BiNaO6V2 (space group I4mm) by DFT (r2SCAN) → maximum atomic magnetic moment μ_max 0.69 μ_B, saturation magnetisation μ_0M_s 0.00 T, energetic preference for ferromagnetism over the lowest-lying alternative ordering -12 meV per magnetic atom
CsF6FeMn (space group Imma) by DFT (r2SCAN) → maximum atomic magnetic moment μ_max 4.05 μ_B, saturation magnetisation μ_0M_s 0.00 T, magnitude of the spin polarisation P at the Fermi energy 100 %, energetic preference for ferromagnetism over the lowest-lying alternative ordering -105 meV per magnetic atom
CdFeF4 (space group C2/c) by r2SCAN+U (remark: the magnetic order is undecided) → maximum atomic magnetic moment μ_max 3.45 μ_B, saturation magnetisation μ_0M_s 0.62 T, energetic preference for ferromagnetism over the lowest-lying alternative ordering -0.3 meV per magnetic atom
CaEu4N3 (space group R3m) by DFT (r2SCAN) (remark: the magnetic order is undecided) → maximum atomic magnetic moment μ_max 6.65 μ_B, saturation magnetisation μ_0M_s 0.00 T, magnitude of the spin polarisation P at the Fermi energy 0.0 %, energetic preference for ferromagnetism over the lowest-lying alternative ordering -1 meV per magnetic atom
GeMn2O4 (space group Pnma) by DFT (r2SCAN) → maximum atomic magnetic moment μ_max 4.21 μ_B, saturation magnetisation μ_0M_s 0.00 T, energetic preference for ferromagnetism over the lowest-lying alternative ordering -37 meV per magnetic atom
Ba3Fe2Mn2O8 (space group P-4) by DFT (r2SCAN) → maximum atomic magnetic moment μ_max 3.78 μ_B, saturation magnetisation μ_0M_s 0.00 T, energetic preference for ferromagnetism over the lowest-lying alternative ordering -309 meV per magnetic atom
GaVMo2O6 (space group R-3) by r2SCAN+U (remark: the magnetic order is undecided) → maximum atomic magnetic moment μ_max 1.68 μ_B, saturation magnetisation μ_0M_s 0.00 T, energetic preference for ferromagnetism over the lowest-lying alternative ordering -212 meV per magnetic atom
K2FeVO5 (space group C2) by r2SCAN+U → maximum atomic magnetic moment μ_max 3.69 μ_B, saturation magnetisation μ_0M_s 0.00 T, energetic preference for ferromagnetism over the lowest-lying alternative ordering -264 meV per magnetic atom
Fe6P2Si (space group P-62m) by DFT (r2SCAN) → maximum atomic magnetic moment μ_max 2.58 μ_B, saturation magnetisation μ_0M_s 1.40 T, magnitude of the spin polarisation P at the Fermi energy 16 %, energetic preference for ferromagnetism over the lowest-lying alternative ordering 12 meV per magnetic atom
SbSeU (space group P4/nmm) by DFT (r2SCAN) (remark: the magnetic order is undecided) → maximum atomic magnetic moment μ_max 2.60 μ_B, saturation magnetisation μ_0M_s 0.41 T, magnitude of the spin polarisation P at the Fermi energy 63 %, energetic preference for ferromagnetism over the lowest-lying alternative ordering 3 meV per magnetic atom; vs experiment: ordered moment 1.5 μB (ZrSiS type, for U), saturation moment per atom 0.56 μB (5 K, spontaneous moment from easy-axis magnetisation)
PScSiTi (space group Cmcm) by DFT (r2SCAN) (remark: the magnetic order is undecided) → maximum atomic magnetic moment μ_max 0.12 μ_B, saturation magnetisation μ_0M_s 0.03 T, magnitude of the spin polarisation P at the Fermi energy 8 %, energetic preference for ferromagnetism over the lowest-lying alternative ordering 3 meV per magnetic atom
AsMnTi (space group P-62m) by DFT (r2SCAN) (remark: the magnetic order is undecided) → maximum atomic magnetic moment μ_max 3.03 μ_B, saturation magnetisation μ_0M_s 0.20 T, magnitude of the spin polarisation P at the Fermi energy 7 %, energetic preference for ferromagnetism over the lowest-lying alternative ordering -32 meV per magnetic atom
MgMn4Se5 (space group Cmcm) by r2SCAN+rVV10 → maximum atomic magnetic moment μ_max 4.36 μ_B, saturation magnetisation μ_0M_s 0.00 T, energetic preference for ferromagnetism over the lowest-lying alternative ordering -131 meV per magnetic atom
Co2Si2Th (space group I4/mmm) by DFT (r2SCAN) → maximum atomic magnetic moment μ_max 0.84 μ_B, saturation magnetisation μ_0M_s 0.22 T, magnitude of the spin polarisation P at the Fermi energy 10 %, energetic preference for ferromagnetism over the lowest-lying alternative ordering 10 meV per magnetic atom
AgIrO8P2 (space group C2/m) by DFT (r2SCAN) → maximum atomic magnetic moment μ_max 0.56 μ_B, saturation magnetisation μ_0M_s 0.00 T, magnitude of the spin polarisation P at the Fermi energy 0.0 %, energetic preference for ferromagnetism over the lowest-lying alternative ordering -24 meV per magnetic atom
CrF6LiV (space group P-31c) by DFT (r2SCAN) → maximum atomic magnetic moment μ_max 2.52 μ_B, saturation magnetisation μ_0M_s 0.72 T, energetic preference for ferromagnetism over the lowest-lying alternative ordering 9 meV per magnetic atom
FeH3O3 (space group Cc) by r2SCAN+rVV10 → maximum atomic magnetic moment μ_max 3.89 μ_B, saturation magnetisation μ_0M_s 0.00 T, energetic preference for ferromagnetism over the lowest-lying alternative ordering -215 meV per magnetic atom
Cl6CrW (space group Cm) by DFT (r2SCAN) → maximum atomic magnetic moment μ_max 2.70 μ_B, saturation magnetisation μ_0M_s 0.25 T
Ca2FeO6Sb (space group P21/m) by r2SCAN+U → maximum atomic magnetic moment μ_max 3.96 μ_B, saturation magnetisation μ_0M_s 0.00 T, energetic preference for ferromagnetism over the lowest-lying alternative ordering -100 meV per magnetic atom
K2TlFe3O6 (space group C2/m) by DFT (r2SCAN) → maximum atomic magnetic moment μ_max 3.92 μ_B, saturation magnetisation μ_0M_s 0.00 T, energetic preference for ferromagnetism over the lowest-lying alternative ordering -38 meV per magnetic atom
GdIn2Li4Lu (space group P4/mmm) by DFT (r2SCAN) → maximum atomic magnetic moment μ_max 7.21 μ_B, saturation magnetisation μ_0M_s 0.00 T, magnitude of the spin polarisation P at the Fermi energy 0.0 %, energetic preference for ferromagnetism over the lowest-lying alternative ordering -21 meV per magnetic atom
F6K2NiV (space group P4/mmm) by r2SCAN+U+rVV10 → maximum atomic magnetic moment μ_max 2.22 μ_B, saturation magnetisation μ_0M_s 0.00 T, energetic preference for ferromagnetism over the lowest-lying alternative ordering -39 meV per magnetic atom
RbCrF4 (space group P4/mbm) by r2SCAN+rVV10 → maximum atomic magnetic moment μ_max 2.35 μ_B, saturation magnetisation μ_0M_s 0.00 T, energetic preference for ferromagnetism over the lowest-lying alternative ordering -12 meV per magnetic atom
LiLa2MnO6 (space group R-3) by r2SCAN+U → maximum atomic magnetic moment μ_max 2.54 μ_B, saturation magnetisation μ_0M_s 0.20 T, magnitude of the spin polarisation P at the Fermi energy 100 %, energetic preference for ferromagnetism over the lowest-lying alternative ordering 33 meV per magnetic atom